First-principles data

compound; space group; experiment; method; remark; result
CaCr₄C₄ (calcium chromium carbide); I4/m, #87; -; DFT-r2SCAN; -; "highest magnetic moment on any atom 0.73 Bohr magnetons; μ_0M_s 0.36 T; absolute spin polarisation at the Fermi level 13 %; energy advantage of parallel spin alignment over the best alternative arrangement 8 meV per magnetic atom"
NiBa₃Sb₂O₉; P6₃/mmc, #194; -; DFT-r2SCAN; -; "highest magnetic moment on any atom 1.68 Bohr magnetons; μ_0M_s 0.00 T; energy advantage of parallel spin alignment over the best alternative arrangement -16 meV per magnetic atom"
antiperovskite InCo₃N; -; -; DFT-r2SCAN; -; "highest magnetic moment on any atom 1.09 Bohr magnetons; μ_0M_s 0.69 T; absolute spin polarisation at the Fermi level 51 %; energy advantage of parallel spin alignment over the best alternative arrangement 82 meV per magnetic atom"
V₂MnAg₂SrO₈; C2/c, #15; -; DFT-HSE06; -; "highest magnetic moment on any atom 4.21 Bohr magnetons; μ_0M_s 0.30 T"
YSc₂O₄ (yttrium scandium oxide); Pm, #6; -; DFT-r2SCAN; -; "highest magnetic moment on any atom 0.21 Bohr magnetons; μ_0M_s 0.02 T; absolute spin polarisation at the Fermi level 13 %"
K6MnS4; P63mc; -; DFT-r2SCAN; -; "highest magnetic moment on any atom 4.21 Bohr magnetons; μ_0M_s 0.00 T; energy advantage of parallel spin alignment over the best alternative arrangement -1 meV per magnetic atom"
Co8Ni; I4/mmm; -; r2SCAN+rVV10; -; "highest magnetic moment on any atom 1.97 Bohr magnetons; μ_0M_s 1.88 T; absolute spin polarisation at the Fermi level 63 %; energy advantage of parallel spin alignment over the best alternative arrangement 202 meV per magnetic atom"
τ-boride Co₂₁Hf₂B₆; -; -; DFT-r2SCAN; -; "highest magnetic moment on any atom 2.13 Bohr magnetons; μ_0M_s 1.10 T; absolute spin polarisation at the Fermi level 61 %; energy advantage of parallel spin alignment over the best alternative arrangement 20 meV per magnetic atom"
C14 Zn₂Ti; -; -; DFT-PBEsol; -; "highest magnetic moment on any atom 0.85 Bohr magnetons; μ_0M_s 0.30 T; absolute spin polarisation at the Fermi level 39 %; energy advantage of parallel spin alignment over the best alternative arrangement 23 meV per magnetic atom"
blossite (copper pyrovanadate); -; ordered moment = 0.84 μB (for Cu, 5 K, neutron powder diffraction); DFT-HSE06; -; "highest magnetic moment on any atom 0.76 Bohr magnetons; μ_0M_s 0.00 T; energy advantage of parallel spin alignment over the best alternative arrangement -2 meV per magnetic atom"
Sc9Ga3O2; P-3m1; -; DFT-r2SCAN; -; "highest magnetic moment on any atom 0.26 Bohr magnetons; μ_0M_s 0.17 T; absolute spin polarisation at the Fermi level 14 %; energy advantage of parallel spin alignment over the best alternative arrangement 4 meV per magnetic atom"
Fe₂LiNaSi₄O₁₂; C2, #5; -; r2SCAN+U; -; "highest magnetic moment on any atom 4.01 Bohr magnetons; μ_0M_s 0.00 T; energy advantage of parallel spin alignment over the best alternative arrangement -7 meV per magnetic atom"
Hf-Co compound Hf₂Co₁₇; R3̄m, #166; -; DFT-r2SCAN; -; "highest magnetic moment on any atom 1.91 Bohr magnetons; μ_0M_s 1.42 T; absolute spin polarisation at the Fermi level 49 %; energy advantage of parallel spin alignment over the best alternative arrangement 98 meV per magnetic atom"
CaCo2Ga3; Cmcm; -; DFT-r2SCAN; -; "highest magnetic moment on any atom 1.46 Bohr magnetons; μ_0M_s 0.00 T; absolute spin polarisation at the Fermi level 0.00 %; energy advantage of parallel spin alignment over the best alternative arrangement -18 meV per magnetic atom"
Fe₂NaGeN; Cmcm, #63; -; DFT-r2SCAN; -; "highest magnetic moment on any atom 2.17 Bohr magnetons; μ_0M_s 0.00 T; absolute spin polarisation at the Fermi level 0.00 %; energy advantage of parallel spin alignment over the best alternative arrangement -232 meV per magnetic atom"
Mn-Co-Ga compound MnCo₂Ga₃; P3̄m1, #164; -; DFT-r2SCAN; -; "highest magnetic moment on any atom 3.39 Bohr magnetons; μ_0M_s 0.77 T; absolute spin polarisation at the Fermi level 9 %; energy advantage of parallel spin alignment over the best alternative arrangement 18 meV per magnetic atom"
Fe₄AlGe (iron aluminum germanide); C2/m, #12; -; DFT-r2SCAN; -; "highest magnetic moment on any atom 2.62 Bohr magnetons; μ_0M_s 1.57 T; absolute spin polarisation at the Fermi level 30 %; energy advantage of parallel spin alignment over the best alternative arrangement 88 meV per magnetic atom"
ZnFeRhO₄ (zinc iron rhodium oxide); Imma, #74; -; r2SCAN+U; -; "highest magnetic moment on any atom 4.00 Bohr magnetons; μ_0M_s 0.00 T; energy advantage of parallel spin alignment over the best alternative arrangement -6 meV per magnetic atom"
Ca₃CoNb₂O₉ (calcium cobalt niobium oxide); P2₁/c, #14; -; r2SCAN+U; -; "highest magnetic moment on any atom 2.62 Bohr magnetons; μ_0M_s 0.00 T; energy advantage of parallel spin alignment over the best alternative arrangement -1 meV per magnetic atom"
Co2Ge; P-3m1; -; DFT-r2SCAN; -; "highest magnetic moment on any atom 1.68 Bohr magnetons; μ_0M_s 0.80 T; absolute spin polarisation at the Fermi level 37 %; energy advantage of parallel spin alignment over the best alternative arrangement 51.4 meV per magnetic atom"
Co-Be compound CoBe; Pm3̄m, #221; -; revTPSS; -; "highest magnetic moment on any atom 0.36 Bohr magnetons; μ_0M_s 0.24 T; absolute spin polarisation at the Fermi level 58 %; energy advantage of parallel spin alignment over the best alternative arrangement 9 meV per magnetic atom"
Li₃FeIn₂O₆ (lithium iron indium oxide); Fddd, #70; -; DFT-HSE06; -; "highest magnetic moment on any atom 4.07 Bohr magnetons; μ_0M_s 0.00 T; energy advantage of parallel spin alignment over the best alternative arrangement -8 meV per magnetic atom"
Fe₃Co₄Ge (iron cobalt germanide); P4/mmm, #123; -; DFT-r2SCAN; -; "highest magnetic moment on any atom 3.15 Bohr magnetons; μ_0M_s 1.99 T; absolute spin polarisation at the Fermi level 28 %; energy advantage of parallel spin alignment over the best alternative arrangement 191 meV per magnetic atom"
W₂Mn₃Si (tungsten manganese silicide); P6₃/mmc, #194; -; DFT-r2SCAN; -; "highest magnetic moment on any atom 1.90 Bohr magnetons; μ_0M_s 0.00 T; absolute spin polarisation at the Fermi level 0.00 %; energy advantage of parallel spin alignment over the best alternative arrangement -22 meV per magnetic atom"
iron aluminate; Imma, #74; -; r2SCAN+U; -; "highest magnetic moment on any atom 3.41 Bohr magnetons; μ_0M_s 0.00 T; energy advantage of parallel spin alignment over the best alternative arrangement -33 meV per magnetic atom"
Ti₃ZnO (titanium zinc oxide); Pm3̄m, #221; -; DFT-r2SCAN; -; "highest magnetic moment on any atom 0.38 Bohr magnetons; μ_0M_s 0.00 T; absolute spin polarisation at the Fermi level 0.00 %; energy advantage of parallel spin alignment over the best alternative arrangement -9 meV per magnetic atom"
Cs₂PaSe₃ (cesium protactinium selenide); Cmcm, #63; -; DFT-r2SCAN; the magnetic order is undecided; "highest magnetic moment on any atom 0.81 Bohr magnetons; μ_0M_s 0.00 T; energy advantage of parallel spin alignment over the best alternative arrangement -1 meV per magnetic atom"
Sc₆MnAs₂ (scandium manganese arsenide); P6̄2m, #189; -; DFT-r2SCAN; -; "highest magnetic moment on any atom 3.28 Bohr magnetons; μ_0M_s 0.09 T; absolute spin polarisation at the Fermi level 41 %; energy advantage of parallel spin alignment over the best alternative arrangement 105 meV per magnetic atom"
vanadium monoxide; Pmmn, #59; -; DFT-HSE06; -; "highest magnetic moment on any atom 2.16 Bohr magnetons; μ_0M_s 0.00 T; energy advantage of parallel spin alignment over the best alternative arrangement -358 meV per magnetic atom"
MgNi₄O₈ (magnesium nickel oxide); R3̄m, #166; -; r2SCAN+U; -; "highest magnetic moment on any atom 1.71 Bohr magnetons; μ_0M_s 0.00 T; energy advantage of parallel spin alignment over the best alternative arrangement -4 meV per magnetic atom"
ZrMnSi (zirconium manganese silicide); Pnma, #62; -; DFT-r2SCAN; -; "highest magnetic moment on any atom 3.23 Bohr magnetons; μ_0M_s 0.00 T; absolute spin polarisation at the Fermi level 0.00 %; energy advantage of parallel spin alignment over the best alternative arrangement -71 meV per magnetic atom"
Sc2V2C3; P4/mmm; -; DFT-r2SCAN; -; "highest magnetic moment on any atom 0.86 Bohr magnetons; μ_0M_s 0.00 T; absolute spin polarisation at the Fermi level 0.00 %; energy advantage of parallel spin alignment over the best alternative arrangement -50 meV per magnetic atom"